Computed values

HSE06 gives lanthanum orthoantimonate (LaSbO4) [I4_1/a] a min. optical phonon freq. at Γ (imag. as negative) of 88.34 cm-1.
HSE06 gives Ta2CuPdAl2 [C2/m] (remark: without LO-TO splitting) a highest Γ-point phonon frequency of 485 cm-1.
HSE06 predicts that RbMgAsBr3Cl3 [P1] has a mean nearest-neighbour (NN) distance of bromine for a coordination number of 2 of 2.665 angstrom.
r²SCAN+SOC predicts that Cu2HgSnS4 [I-42m] ([110] axis strained by +2%, remaining dimensions unchanged) has a computed E_gap of 0.00 eV. As measured, unstrained Cu2HgSnS4 (I-42m) has an optical gap of 0.9 eV (at an unstated temperature).
HSE06+D3 gives ScAlO2Cl2 [Pmm2] (remark: without LO-TO splitting) a highest Γ-point phonon frequency of 702 cm-1.
SCAN gives TiNiCuAl [F-43m] (under 12 GPa) a V/N of 12.0 Å³ per atom.
r²SCAN+SOC gives Au2In3 [P-3m1] a V/N of 23.0 Å³ per atom.
r2SCAN predicts that CaRu3SnGe [P-6m2] (remark: doubtful) has a formation enthalpy of -0.12 eV atom⁻¹.
r2SCAN gives Mg2HgZn2Se5 [I-4m2] (remark: without LO-TO splitting) a highest Γ-point phonon frequency of 334 cm-1.
r2SCAN gives CsRbCdZn2O4 [Cm] a min. optical phonon freq. at Γ (imag. as negative) of 38.77 cm-1, a relative permittivity εr (electronic contribution, averaged over directions) of 3.826 and a zero-frequency electronic refractive index (directional average) of 1.956.
HSE06 predicts that Ba2IrPdO6 [Fm-3m] (remark: not the ground state; doubtful) has a computed E_gap of 1.30 eV.
PET-OMat-S (machine-learned potential) predicts that KAuS2 [P4/mbm] has a min. optical phonon freq. at Γ (imag. as negative) of 14.63 cm-1, a direction-averaged lattice contribution to the thermal conductivity at 300 K of 3.258 W m⁻¹ K⁻¹, a lattice contribution to the thermal conductivity normal to the c axis at 300 K of 0.556 W m⁻¹ K⁻¹, a c-axis lattice thermal conductivity at 300 K of 8.663 W m⁻¹ K⁻¹ and a κl,avg (300 K, no isotope scattering) of 3.299 W m⁻¹ K⁻¹.
MACE-MPA-0 (machine-learned potential) predicts that CaPb2SnTe4 [P4/mmm] ((001) plane strained biaxially by +1.2%) has a V/N of 35.0 Å³ per atom.
r2SCAN gives Ca2ZnTe2S [Immm] an electron effective mass of 0.77 m_0.
r2SCAN predicts that LiTaSe2 [P-6m2] has a formation enthalpy of -1.07 eV atom⁻¹.
SOGGA predicts that SnCuGe [F-43m] has a V/N of 19.0 Å³ per atom.
PET-OMAD-S (machine-learned potential) gives HgPb3S4 [P-43m] (remark: doubtful: the cell and its end members may not have kept one structure) an enthalpy of mixing ΔH_mix from the F-43m end members HgS and PbS of 15.02 meV/atom.
PET-OMat-S (machine-learned potential) predicts that InGa5Sb6 [P3m1] ((10-10) plane strained biaxially by -2%) has a strain energy of 6.886 meV/atom and a mean biaxial stress (tension positive) of -1.815 GPa.
optB88-vdW gives HfSn2Te6 [R-3] (under 2 GPa) a min. optical phonon freq. at Γ (imag. as negative) of 41.41 cm-1.
HISS gives SnSi4Ge2C [Cm] ((001) plane strained biaxially by -4.5%) (remark: doubtful) a strain energy of 41.81 meV/atom.
rSCAN predicts that La3YSc4Sb4 [I4mm] (remark: doubtful: it includes the strain energy of another functional's geometry) has a formation enthalpy of -1.01 eV atom⁻¹.
MS2 gives Ca2C [Fm-3m] a V/N of 20.6 Å³ per atom.
mBEEF predicts that LaRh2Ge2 [I4/mmm] (remark: doubtful: it includes the strain energy of another functional's geometry) has a formation enthalpy of -1.04 eV atom⁻¹.
Stillinger-Weber (force field) gives Hg2SSe [P-4m2] a min. optical phonon freq. at Γ (imag. as negative) of 46.28 cm-1.
r2SCAN predicts that wolframite InTaO4 [P2/c] (+1% uniaxial strain along [010], other dimensions held) has a computed E_gap of 4.21 eV.
PBEsol gives BeMn3Te4 [P3m1] (remark: not the ground state; without LO-TO splitting) a highest Γ-point phonon frequency of 435 cm-1.
HSE06+D3(BJ) predicts that Mo3S3SeTe2 [Cm] has an electron effective mass of 0.73 m_0.
HSE06 gives Pt2AuZn3 [P4/mmm] (at 1.5 GPa) a min. optical phonon freq. at Γ (imag. as negative) of 45.64 cm-1.
PBEsol gives Cs2Cu2Cl2IBr [Amm2] (uniaxial [001] strain of +3%) a computed Eg^dir of 1.714 eV.
r²SCAN+D3(BJ)-ATM gives NaBa2AgBr6 [R3] a V/N of 33.9 Å³ per atom.
r2SCAN predicts that VCuPd2 [P4/mmm] has a V/N of 13.6 Å³ per atom.
HSE06 gives VNb [P4/nmm] an electronic density of states near the Fermi level (within about 0.2 eV) of 1.185 states/eV per atom and an average Fermi velocity of 4.677 10⁵ m/s.